In experiments on GaAl2N3 (alloy, P63mc), the refractive index is 2.174 (film, in the basal plane, prism coupling at 632.8 nm). With HSE06, we obtain for GaAl2N3 [Cm] a high-frequency dielectric constant ε_∞ of 4.45, an index of refraction (n) of 2.11, a birefringence δ of 0.038, a below-bandgap Fresnel reflectance of 0.127 and an electronic polarisability of 8.22 Å³ per formula unit.

With r2SCAN+U, we obtain for CaCrF6 [R-3] an average on-site force constant of Ca of 135 N/m, an average on-site force constant of Cr of 611 N/m and an average on-site force constant of F of 130 N/m.

Calculations on Ba3ScIrO6 [R-3c] (at 600 kelvin) with r2SCAN yield a κ_lat (a axis) of 2.5 W/(m K), a lattice thermal conductivity along [010] of 2.5 W/(m K) and a κ_ph ∥ c of 4.7 W/(m K).

With r2SCAN+rVV10, we obtain for Cs3GaSe3 [P21/c] a √⟨u_a²⟩ of Cs at 298 K of 0.181 Å, a Cs rms displacement from equilibrium along b, ⟨u_b²⟩^(1/2), at 298 K of 0.191 Å, an rms displacement of Cs along c at 298 K of 0.180 Å, a √⟨u_a²⟩ of Ga at 298 K of 0.136 Å, a Ga rms displacement from equilibrium along b, ⟨u_b²⟩^(1/2), at 298 K of 0.135 Å and an rms displacement of Ga along c at 298 K of 0.137 Å.

With r2SCAN, we obtain for SrAl2S4 [Cccm] a hole Fröhlich mass of 1.2 mₑ and an electron Fröhlich mass of 0.89 mₑ.

Calculations on holes in CaGaSn [P63/mmc] with HSE06 + spin-orbit coupling yield a Seebeck coefficient at 900 K and a carrier concentration of 1e+18 cm⁻³ of -34 μV/K, a Seebeck coefficient at 900 K and a carrier concentration of 1e+19 cm⁻³ of -33 μV/K, a Seebeck coefficient at 900 K and a carrier concentration of 1e+20 cm⁻³ of -29 μV/K and a Seebeck coefficient at 900 K and a carrier concentration of 1e+21 cm⁻³ of 19 μV/K.

With r2SCAN, we obtain for Ta3Co5B2 [P4/mbm] a F_vib including zero-point energy at 50 K of 47 meV per atom, a F_vib including zero-point energy at 100 K of 45 meV per atom, a F_vib including zero-point energy at 200 K of 33 meV per atom, a F_vib including zero-point energy at 298 K of 11 meV per atom, a F_vib including zero-point energy at 600 K of -96 meV per atom and a F_vib including zero-point energy at 1000 K of -296 meV per atom.

With r2SCAN+U, we obtain for Mg2MnWO6 [R3] an average on-site force constant of Mg of 165 N/m, an average on-site force constant of Mn of 154 N/m, an average on-site force constant of W of 656 N/m and an average on-site force constant of O of 224 N/m.